Simulation summary

Q: What does r²SCAN+D3(BJ) give for Hf4SSe6Te (space group P3m1)?
A: The lattice parameter a is 3.759 Å and the c lattice constant is 25.01 Å.

Experiment gives AgCNS (C2/c) a band gap of 3.4 eV (powder, nanostructure, diffuse reflectance).
Q: What does HSE06 hybrid DFT give for Cu substituting for Ag in AgCNS (space group Pnnm) (1 in 8)?
A: The calculated widest gap in the density of states around E_F is 3.313 eV and the calculated occupied-unoccupied gap is 3.313 eV.

Experiment gives VN (Fm-3m) a volume of 8.79 Å³/atom (diffraction).
Q: What does r²SCAN+D3(BJ) give for rock-salt VN (space group Fm-3m)?
A: The V/N is 9 Å3/atom.

Task: estimate the PET-OMat-S (machine-learned potential) result for v(Zn)[0] in a sheet of ZnYPS (32-atom cell, μ_i = μ_i(pure element)).
Answer: defect formation energy 2.1 eV

Q: What does r²SCAN+D3(BJ) give for SnPt2Se6 (space group P-31m)?
A: The calculated direct gap E_g,dir is 0.838 eV.

Task: estimate the DFT (PBEsol) result for a Zn2Ni3Ti(110) slab (space group P4/mmm) (5.8 Å slab).
Answer: electron work function 4.4 eV

Q: What does HSE06 hybrid DFT give for CdAg2SiSe2Te2 (space group Fmm2)?
A: The lattice parameter a is 8.485 Å, the unit-cell parameter b is 8.751 Å, the c lattice constant is 12.40 Å, the crystallographic density D_x is 5.551 g/cm³, the mean nearest-neighbour distance is 2.503 Å and the shortest interatomic contact is 2.304 Å.

Q: What does HSE06 hybrid DFT give for a RhMo2V3(101) slab (space group P4/mmm) (5.7 Å slab)?
A: The calculated electronic band gap is 0.0 eV.

Q: What does DFT (PBEsol) give for v(Sr)[0] in RhSrGe3 (space group I4mm) (25-atom cell, μ_i = μ_i(pure element))?
A: The defect formation energy is 3.9 eV.

Q: What does DFT (PBEsol) give for Ni4Fe5Mn (space group Pmmm) (remark: doubtful)?
A: The net magnetic moment μ is 1.2 μ_B/atom.

Q: What does HSE06 hybrid DFT give for BiSn3Cu4 (space group Pmm2)?
A: The calculated electronic band gap is 0.0 eV.

Task: estimate the DFT (PBEsol) result for MoV2Ge6 (space group C222).
Answer: formation energy from the elements -0.2 eV per atom

Task: estimate the HSE06 hybrid DFT result for v(Cl)[0] in InAgFr2Cl6 (space group Fm-3m) (40 atoms/cell) (remark: doubtful).
Answer: total magnetization of the cell 1 μ_B

Task: estimate the MACE-MPA-0 (machine-learned potential) result for Ni4PdCo (space group P4mm).
Answer: K_0 204 GPa

Task: estimate the PBEsol+DMFT result for Zn4CoSc5 (space group P4/mmm).
Answer: maximum dynamically screened moment of a d shell in the paramagnetic state 0.359 μ_B and largest instantaneous d-shell magnetic moment 1.485 μ_B

Q: What does PBEsol+D3(BJ) give for the (11-20) surface of Cd2Hg2STe3 (space group R3m) (11.2 Å film) (remark: doubtful: it includes the strain energy of another functional's geometry)?
A: The E_surf is 0.5 J m⁻².

Q: What does DFT (PBEsol) give for v(In)[0] in In3Cu2Y3 (space group P31m) (24-atom cell, μ_i = μ_i(pure element))?
A: The defect formation energy is 2.0 eV.

Q: What does DFT-LDA give for P(Ge) (site 6 of 8) in Sn5Ge8Si (space group Imm2) (substituted fraction x = 1/16)?
A: The DOS near E_F (about ±0.4 eV) is 0.134 states/eV per atom.

Task: estimate the HSE06 hybrid DFT result for ordered Sc0.8Al0.2N (space group I4/m).
Answer: calculated widest gap in the density of states around E_F 1.303 eV and calculated occupied-unoccupied gap 1.303 eV

Task: estimate the DFT-LDA result for Ti3Ta2NbGe4 (space group Amm2).
Answer: calculated electronic band gap 0.0 eV

Q: What does r2SCAN meta-GGA give for a Pt2ScLaGe2(10-10) slab (space group P-3m1) (15.1 Å slab)?
A: The mean nearest-neighbour distance is 2.666 Å, the height difference between the highest and lowest nuclei in the film is 14.00 Å and the shortest interatomic contact is 2.438 Å.

Task: estimate the PET-OMat-S (machine-learned potential) result for Al substituting for Zn (next to 2 Pt and 1 Zn) in Y2PtZn3 (space group Pmm2) (1 in 24).
Answer: substitution energy E_sub -0.3 eV

Task: estimate the r2SCAN meta-GGA result for v(Zn)[0] (12-fold site) in Zn6Ag5Au (space group P-1) (24 atoms/cell) (remark: doubtful: the k-mesh, or the interpolation on it, may be too coarse).
Answer: DOS near E_F (about ±0.4 eV) 0.258 states/eV per atom

Q: What does PET-OMat-S (machine-learned potential) give for an InAu(001) slab (space group Cmcm) (6.4 Å slab)?
A: The E_surf is 0.6 J m⁻².